Within DFT (PBEsol), Ba4ZnCdAs4 (Cm) is found to have a V/N of 30.6 A^3/atom.

AgBS2 (I-42d, #122) was studied in r2SCANh, where its V/N equals 16.1 A^3/atom.

Within DFT (PBEsol), CuSi2P3 (Imm2, #44) is found to have a lowest optical phonon frequency at Γ (imaginary shown as negative) of 85.46 cm-1, a κl,avg (300 K) of 27.74 W m-1 K-1 and a mean κ_lat of the monoisotopic crystal at room temperature of 28.15 W m-1 K-1.

IrCuPt4 (I422) was studied in DFT (PBEsol), where its heat of formation equals 0.29 eV/atom.

ordered K2S0.5Se0.5 (R-3m, #166) was studied in ωB97X, where its calculated energy band gap equals 7.22 eV.

Within HSE06+D3(BJ), cinnabar-type mercury oxide (+4.5% equibiaxial strain in (11-20)) is found to have a calculated energy band gap of 2.84 eV. As measured, unstrained HgO (Pnma) has a band gap of 2.2 eV (at an unstated temperature).

the rhodium zinc antimonide Rh3Zn2Sb (P-3m1, #164) ([11-20] axis strained by +3%, remaining dimensions unchanged) was studied in DFT (PBEsol), where its electronic DOS in a window of about ±0.2 eV centered on the Fermi energy equals 0.573 states/eV per atom, its ΔE vs. the undeformed cell equals 10.90 meV atom⁻¹ and its axial stress under uniaxial loading (tensile positive) equals 7.696 GPa.

Within hybrid DFT (HSE06), LaGeN2F (Cmcm, #63) (under uniaxial strain of -2.4% in the [100] direction) is found to have a calculated direct band gap of 2.647 eV, a ΔE vs. the undeformed cell of 3.598 meV atom⁻¹ and an axial stress under uniaxial loading (tensile positive) of -3.068 GPa.

NbSiC2 (R3m, #160) was studied in r2SCAN+SOC, where its V/N equals 12.3 A^3/atom.

Within DD-r2SCANH+SOC, Ga5P3As2 (Cm) (at 3 GPa) is found to have a calculated energy band gap of 1.99 eV. Experimentally, GaAs0.4P0.6 (alloy, F-43m) at ambient pressure has a band gap of 2.1 eV (300 K).

LiBeAs (P63mc) was studied in DFT (PBEsol), where its directionally averaged hole effective mass (harmonic mean) equals 0.228 m0, its Voigt–Reuss–Hill shear modulus equals 63.63 GPa, its aggregate Young's modulus Y (VRH) equals 148.4 GPa, its elastic stiffness coefficient c11 equals 166.0 GPa and its elastic stiffness coefficient c12 equals 44.67 GPa.

the Ca-Mg-Zn-Al compound CaMgZnAl (F-43m, #216) (P = 4.5 GPa) was studied in hybrid DFT (HSE06), where its calculated energy band gap equals 0.00 eV.